Calculated properties

r2SCAN+rVV10 gives K3MoOHS4 [Pmn21] a volume of 24.1 Å³/atom.
As measured, Na3PS4 (P-421c) has a volume of 21.44 Å³/atom (300 K, diffraction). r2SCAN predicts that tetragonal Na3PS4 has a volume of 21.3 Å³/atom.
r2SCAN predicts that RbAlSi2O6 [C2221, orthorhombic] has a volume of 15.6 Å³/atom.
r2SCAN+rVV10 predicts that MgZrRu2 [Fm-3m, cubic] has a volume of 15.8 Å³/atom.
HSE06+D3 gives NH4InCl4 [I41/a, tetragonal] a volume of 18.4 Å³/atom.
HSE06 predicts that CuScTe2 [Cc, monoclinic] has a volume of 26.6 Å³/atom.
r2SCAN predicts that Ba2CuO3 [Immm, orthorhombic] has a volume of 17.0 Å³/atom.
r2SCAN+rVV10 predicts that LiBiOS [P4/nmm, tetragonal] has a volume of 18.0 Å³/atom.
r2SCAN predicts that NaB6 [Pm-3m, cubic] has a volume of 10.2 Å³/atom.
r2SCAN predicts that NaGeP [R3m, rhombohedral] has a volume of 21.7 Å³/atom.
r2SCAN+rVV10 predicts that schafarzikite-type MgSb2O4 has a volume of 15.1 Å³/atom.
r2SCAN+rVV10 gives K2PtBi2 [Cmcm, orthorhombic] a volume of 33.1 Å³/atom.
Measurements on TlReO4 (P21/c) find a volume of 18.22 Å³/atom (diffraction). r2SCAN predicts that TlReO4 [P-4, tetragonal] has a volume of 19.0 Å³/atom.
r2SCAN predicts that La2Ni2AsP [P-6m2] has a volume of 19.9 Å³/atom.
r2SCAN+rVV10 gives La3ZrSb5 [P63/mcm] a volume of 28.4 Å³/atom.
r2SCAN predicts that PbPtSe [P213, cubic] has a volume of 22.2 Å³/atom.
r2SCAN predicts that Sr2HgUO6 [C2/m, monoclinic] has a volume of 17.0 Å³/atom.
PBEsol predicts that KI5O13 [C2, monoclinic] has a volume of 16.5 Å³/atom.
r2SCAN+U gives Li2UF6 [P321] a volume of 11.0 Å³/atom.
r2SCAN predicts that Y4Pt3Si [Pmc21, orthorhombic] has a volume of 22.3 Å³/atom.
r2SCAN+rVV10 gives PbGe2S3 [P21/c, monoclinic] a volume of 23.0 Å³/atom.
r2SCAN predicts that CaPt4Ge12 [Im-3, cubic] has a volume of 19.1 Å³/atom.
r2SCAN predicts that CaSn4 [I4/m, tetragonal] has a volume of 27.6 Å³/atom.
optB86b-vdW predicts that Cs2Au2Hg [Cm, monoclinic] has a volume of 39.0 Å³/atom.